{"compound": "Sn5SSe4", "space_group": "Immm", "system": "on the lattice of Ge5SSe4", "method": "DFT (LDA)", "density of states within about 0.2 eV of the Fermi level [states/eV per atom]": 0.076}
{"compound": "rhombohedral PtSnO₂", "space_group": "R3̄m", "system": "fixed PtCoO₂ cell", "method": "DFT (PBEsol)", "remark": "doubtful", "resistivity times mean free path, ρλ (along c) [10⁻¹⁶ Ω m²]": 14.45}
{"compound": "monoclinic Ti₂CrN₃", "space_group": "C2/m", "method": "DFT (PBEsol)", "longitudinal speed of sound in a polycrystal [km/s]": 9.587, "transverse speed of sound in a polycrystal [km/s]": 5.588, "elastic Debye temperature [K]": 889.0}
{"compound": "TiSnSe₄", "system": "2D slab", "method": "DFT (PBE)", "work function [eV]": 5.69}
{"compound": "orthorhombic MnFePd₃Pt₃", "space_group": "Amm2", "method": "DFT (r2SCAN)", "density of states within about 0.2 eV of the Fermi level [states/eV per atom]": 0.623, "spin polarisation near the Fermi level [%]": -9.75, "largest spin moment on one atom [μB]": 4.029}
{"compound": "trigonal MgCdZn₂S₄", "space_group": "P3m1", "system": "uniaxial strain ε = -0.75% along [112̄0]", "method": "PBE0@PBE", "calculated band gap [eV]": 3.30}
{"compound": "In2Ga2P2SbAs", "space_group": "Pm", "system": "Pm order with 46% unlike pairs", "method": "DFT (r2SCAN)", "volume [Å³/atom]": 25.6}
{"compound": "monoclinic Ag₂Co₃TaO₈", "space_group": "C2/m", "method": "DFT (r2SCAN)", "net moment [μB/atom]": 0.22}
{"compound": "BaSrFeBiO6", "space_group": "F-43m", "system": "at 8 GPa", "method": "DFT (PBE)", "remark": "not the ground state", "largest spin moment on one atom [μB]": 2.507}
{"compound": "monoclinic ordered InP₀.₆₂₅As₀.₃₇₅", "space_group": "Pm", "method": "SevenNet-0+D3(BJ) (machine-learned potential)", "energy of formation [eV/atom]": -0.17}
{"compound": "rhombohedral Y₂InGaO₆", "space_group": "R3", "system": "under an applied pressure of 8 GPa", "method": "DFT (r2SCAN)", "volume [Å³/atom]": 12.3}
{"compound": "tetragonal Ba₂MoCrO₆", "space_group": "I4/mmm", "method": "DFT (r2SCAN)", "largest spin moment on one atom [μB]": 2.670}
{"compound": "tetragonal Pb₂FeNbO₆", "space_group": "P4/mmm", "method": "DFT (PBEsol)", "net moment [μB/atom]": 0.33}
{"compound": "ordered HfSe₀.₂₅S₁.₇₅", "system": "2D slab", "method": "DFT (r2SCAN)", "ionization energy [eV]": 6.49}
{"compound": "orthorhombic FeIrP", "space_group": "Amm2", "system": "under biaxial strain of -2% in the (001) plane", "method": "DFT (PBE)", "volume [Å³/atom]": 12.6}
{"compound": "cubic NiZnSb", "space_group": "F4̄3m", "system": "uniaxial strain ε = +0.5% along [111]", "method": "DFT (PBEsol)", "density of states within about 0.2 eV of the Fermi level [states/eV per atom]": 0.372, "mean Fermi velocity [10⁵ m/s]": 8.528, "energy relative to the unstrained cell [meV/atom]": 0.128, "uniaxial stress, positive in tension [GPa]": 0.551}
{"compound": "cubic Mn₃Pt", "space_group": "Pm3̄m", "method": "LAK", "remark": "not the ground state; doubtful", "volume [Å³/atom]": 16.1, "expt.": "volume 14.08 Å³/atom (diffraction)"}
{"compound": "orthorhombic KO₃Cl", "space_group": "Pnma", "method": "DFT (r2SCAN)", "remark": "doubtful: it includes the strain energy of another functional's geometry", "energy of formation [eV/atom]": -0.83, "expt.": "KO3Cl (monoclinic, P21/m): formation enthalpy -93.5 kcal/mol (298 K)"}
{"compound": "tetragonal MnNi₃", "space_group": "P4/mmm", "system": "uniaxial strain ε = +1.6% along [001]", "method": "DFT (PBE)", "lattice constant a [Å]": 2.498, "lattice constant c [Å]": 7.198, "density [g/cm³]": 8.538, "mean distance to the nearest neighbour [Å]": 2.498, "shortest distance from Ni to its first shell of neighbours [Å]": 2.498, "longest distance from Ni to its first shell of neighbours [Å]": 2.531}
{"compound": "cubic AlN", "space_group": "F4̄3m", "method": "PBEsol+D3(BJ)", "shear modulus (Hill average) [GPa]": 119.6, "Young's modulus (Hill average) [GPa]": 301.1, "elastic constant C11 [GPa]": 292.8, "elastic constant C12 [GPa]": 166.0, "elastic constant C44 [GPa]": 182.5, "expt.": "AlN (P63mc): shear modulus 130 GPa (polycrystal, ultrasonic), Young's modulus 320 GPa (ceramic)"}
{"compound": "trigonal ordered Sn₀.₅Si₀.₅C", "space_group": "P3m1", "method": "SevenNet-l3i5 (machine-learned potential)", "shear modulus (Hill average) [GPa]": 94.40, "Young's modulus (Hill average) [GPa]": 240.9, "elastic constant C11 [GPa]": 307.6, "elastic constant C12 [GPa]": 129.7, "elastic constant C13 [GPa]": 92.99, "elastic constant C33 [GPa]": 365.8}
{"compound": "trigonal Hf₃NbFe₈", "space_group": "P3m1", "system": "treated as non-magnetic", "method": "DFT (LDA)", "remark": "doubtful: it includes the strain energy of another functional's geometry", "energy relative to the ferromagnetic start [meV per Fe atom]": -64.22}
{"compound": "tetragonal PbTiO₃", "space_group": "P4mm", "method": "DFT (PBEsol)", "remark": "doubtful", "static permittivity": 77.6, "expt.": "static permittivity 200 (perovskite, approximate value)"}
{"compound": "orthorhombic In₈SeSTe₆", "space_group": "Cmm2", "system": "under an applied pressure of 4.5 GPa", "method": "DFT (PBE)", "longest distance from In to its first shell of neighbours [Å]": 3.504, "change in volume [%]": -16.04}